{"formula": "VBiO3", "sg": "Pm-3m", "xc": "AM05", "remark": "not the ground state", "density of states within about 0.2 eV of the Fermi level [states/eV per atom]": 0.558, "largest spin moment on one atom [μB]": 0.002}
{"formula": "InKS2", "sg": "C2", "xc": "SCAN", "mean electron effective mass [m_e]": 0.38}
{"formula": "H8Ni3O12P2", "sg": "P2_1/c", "xc": "HSE06", "calculated band gap [eV]": 5.23}
{"formula": "NdPd2Sn2", "sg": "I4/mmm", "case": "-1% uniaxial strain parallel to [100]", "xc": "HSEsol", "remark": "doubtful", "density of states within about 0.2 eV of the Fermi level [states/eV per atom]": 0.442, "spin polarisation near the Fermi level [%]": -5.18}
{"formula": "Bi4InSe7", "sg": "P-3m1", "case": "-2% biaxial strain parallel to (0001)", "xc": "r2SCAN+D3(BJ)", "energy relative to the unstrained cell [meV/atom]": 4.068, "mean in-plane stress, positive in tension [GPa]": -1.375}
{"formula": "C4H5BrN2O", "sg": "P-1", "case": "at 1 GPa", "xc": "HISS", "calculated smallest direct gap [eV]": 5.457}
{"formula": "Mg2PN3", "sg": "Cmc21", "case": "+2.4% uniaxial strain along [010], other dimensions held", "xc": "revTPSS", "calculated band gap [eV]": 3.49, "measured": "unstrained Mg2PN3 (Cmc21): band gap 5.3 eV (powder, N K-edge X-ray emission and absorption spectroscopy)"}
{"formula": "LuOSi", "sg": "R-3m", "xc": "MS1", "calculated band gap [eV]": 0.97}
{"formula": "Nb5Te4", "sg": "I4/m", "xc": "r²SCAN", "volume [Å³/atom]": 22.1, "measured": "volume 21.63 Å³/atom (diffraction)"}
{"formula": "O6PbSr2Zr", "sg": "Pmna", "xc": "HSE06", "calculated band gap [eV]": 2.23}
{"formula": "Ba2F2NiO2", "sg": "I4/mmm", "xc": "SevenNet-l3i5 (machine-learned potential)", "bulk modulus [GPa]": 75}
{"formula": "Cs2KRbS6", "sg": "Cm", "xc": "PET-OMAD-S (machine-learned potential)", "formation energy [eV/atom]": -0.86}
{"formula": "C6H3F3", "sg": "C2/c", "case": "at 4.5 GPa", "xc": "SevenNet-l3i5+D3(BJ) (machine-learned potential)", "remark": "doubtful: it relaxed to a cell whose proportions differ from the given one's by over 8%", "lowest optical phonon at the zone centre (negative if imaginary) [cm⁻¹]": -38.27}
{"formula": "Ir2ScTi", "sg": "P4/mmm", "xc": "PET-OMat-S (machine-learned potential)", "lowest optical phonon at the zone centre (negative if imaginary) [cm⁻¹]": 76.60}
{"formula": "AlKSeTe", "sg": "P222_1", "xc": "LAK", "remark": "doubtful: it includes the strain energy of another functional's geometry", "energy relative to the I212121 order [meV/atom]": -4.621}
{"formula": "Li2Na2P2Sr", "sg": "R-3m", "xc": "r²SCAN", "volume [Å³/atom]": 20.8}